EuMn2O5 (Pbam): calculated and measured properties

Density. Calculations give 6.25 g/cm³ with r2SCAN+U and 6.33 g/cm³ with DFT-r2SCAN. Measurements give 6.32 g/cm³ (X-ray).

Volume. Calculations give 11.21 Å³/atom with DFT-r2SCAN and 11.36 Å³/atom with r2SCAN+U. Measurements give 11.26 Å³/atom (diffraction).